DFT results

Within DFT-r2SCAN, V$_2$Ti$_3$N$_5$ (P6$_3$/mmc) is found to have a magnetic moment of 0.0 μ_B/atom. Al$_3$YSe$_6$ (P2/m) was studied in r2SCAN+rVV10, where its magnetic moment equals 0.0 μ_B/atom. AuPdMn$_2$ (I4/mmm) was studied in DFT-r2SCAN, where its bulk elastic modulus equals 133 GPa. The (100) surface of Mn$_3$Th$_2$LaC$_6$ (Amm2) was studied in DFT-r2SCAN, where its specific surface energy equals 1.6 J m⁻². Ni2VGe (P63/mmc) was studied in DFT-PBEsol, where its mass per unit volume equals 8.20 g/cm^3, its signed distance to the hull of all other phases (positive above) equals 69 meV per atom and its DOS at E$_F$ equals 0.92 per eV per atom. Within DFT-r2SCAN, Zn$_2$CaCl$_6$ (P$\bar{3}$1m) is found to have a bulk elastic modulus of 45 GPa. Li4MoO5 (P-1) was studied in DFT-r2SCAN, where its shear modulus equals 57 GPa and its modulus of elasticity in tension equals 141 GPa. Ga$_3$Co (P4$_2$/mnm) was studied in DFT-r2SCAN, where its mass per unit volume equals 7.28 g/cm^3, its signed distance to the hull of all other phases (positive above) equals -31 meV per atom, its cohesive energy (E$_{coh}$) equals 3.50 eV atom⁻¹ and its DOS at E$_F$ equals 0.20 per eV per atom. ReB2-type MnB$_2$ (P6$_3$/mmc) was studied in DFT-r2SCAN, where its bulk elastic modulus equals 261 GPa. Experimentally, MnB2 (P6/mmm) has a bulk modulus of 169.9 GPa (powder, X-ray diffraction in a diamond anvil cell). Within r2SCAN+rVV10, VCrTe$_4$ (Pnma) is found to have a magnetic moment of 0.0 μ_B/atom. Within r2SCAN+rVV10, the (001) surface of VSBr (P21/m) is found to have a specific surface energy of 0.1 J m⁻². The (061) surface of In$_3$Cd$_2$Pt$_2$ (Cmc2$_1$) was studied in DFT-r2SCAN, where its specific surface energy equals 0.8 J m⁻².